Calculated properties

Formula  Space group  System  experiment  Theory  Remark  Result
YV2Ru3  P4/mmm  on the lattice of YNb2Ru3  -  r²SCAN  -  mean distance to the nearest neighbour 2.703 Å; mean distance from the V site to its 8 nearest neighbours 2.658 Å
cubic Ne  Im-3m  -  -  PET-OMat-S+D3(BJ) (machine-learned potential)  -  volume 21.5 Å³ per atom
palmierite-type Ba3Nb2O8  R-3m  -  -  PBEsol  -  formation energy -2.96 eV per atom
rhombohedral In4AlN4Sb  R3m  (0001) in-plane biaxial strain of -1%  -  r²SCAN  -  volume 17.4 Å³ per atom
O2BrF  Cc  at 1 GPa  -  rev-vdW-DF2  -  volume 15.2 Å³ per atom
tetragonal intermetallic Y4Hf3  I4/mmm  (001) biaxial strain, ε∥ = +3%, ε⊥ = 0  -  r²SCAN  -  energy relative to the unstrained cell 19.27 meV/atom; mean in-plane stress, positive in tension 3.341 GPa
trigonal HfZrGeSe6  P3m1  -  -  PBEsol  -  density of states within about 0.2 eV of the Fermi level 0.370 states/eV per atom
trigonal Sb4TeSe3Br4  P3m1  -  -  LDA  -  hole mass (harmonic mean over directions) 0.491 m_e
Pb8S5SeTe2  P2/m  -  -  r²SCAN  -  volume 29.0 Å³ per atom
orthorhombic intermetallic Ba2AgAuIn  Imm2  -  -  PBEsol  -  density of states within about 0.2 eV of the Fermi level 0.662 states/eV per atom
tetragonal Mn6GaGe (manganese gallium germanide)  P4/mmm  (100) in-plane biaxial strain of +1%  -  r²SCAN  -  lattice constant c 7.485 Å; density 7.277 g/cm³; mean distance to the nearest neighbour 2.649 Å; shortest distance from Ge to its first shell of neighbours 2.646 Å; longest distance from Ge to its first shell of neighbours 2.682 Å; strain normal to the (100) plane -0.945 %
trigonal intermetallic CoCu3Al6  P3m1  -  -  HSE06  -  volume 14.3 Å³ per atom
LaLuO3  P3m1  -  -  vdW-DF-C09  -  hole mass (harmonic mean over directions) 1.078 m_e
L12 PtCu3  -  (110) in-plane biaxial strain of -1%  -  LDA  -  density of states within about 0.2 eV of the Fermi level 0.458 states/eV per atom
orthorhombic YTaO4 (yttrium tantalum oxide)  Cmc2_1  uniaxial [001] strain of +3%, laterally clamped  -  PBEsol  -  energy relative to the unstrained cell 7.720 meV/atom; uniaxial stress, positive in tension 6.569 GPa
trigonal HfZrTiSe6 (hafnium zirconium titanium selenide)  P312  -  -  HSE06  -  theoretical band gap 0.73 eV
tetragonal NdCuSi (neodymium copper silicide)  P4/nmm  -  -  BEEF-vdW  doubtful: the cell isn't fully relaxed  net magnetic moment 1.20 μB per atom
monoclinic intermetallic Ni6AgCu  C2/m  -  -  PBEsol  -  lowest optical phonon at the zone centre (negative if imaginary) 118.8 cm⁻¹
Sc2Zn  I4/mmm  -  -  MACE-MPA-0 (machine-learned potential)  -  lowest optical phonon at the zone centre (negative if imaginary) 141.1 cm⁻¹
BaCa3Ni6Cu2  R3m  -  -  MACE-MPA-0 (machine-learned potential)  -  bulk modulus 73 GPa
AgGaO2  Pna21  +3.6% shear strain between [001] and [010]  unstrained AgGaO2 (β, cristobalite structure, Pna21): band gap = 2.18 eV  vdW-DF  -  theoretical smallest direct gap 0.540 eV
hexagonal V3MnGa2C2 (vanadium manganese gallium carbide)  P-6m2  -  -  r²SCAN  -  density of states within about 0.4 eV of the Fermi level 0.453 states/eV per atom; spin polarisation near the Fermi level -19.12 %; largest spin moment on one atom 2.877 μB; energy relative to the P3m1 order -0.306 meV/atom
ZnMoO4  I41/a  -  -  vdW-DF3-opt1  -  mean electron effective mass 0.97 electron masses
2H-TaS2  -  -  formation enthalpy = -1.223 eV/atom (powder, Kubaschewski's thermochemical tables)  r²SCAN  doubtful: it includes the strain energy of another functional's geometry  formation energy -1.19 eV per atom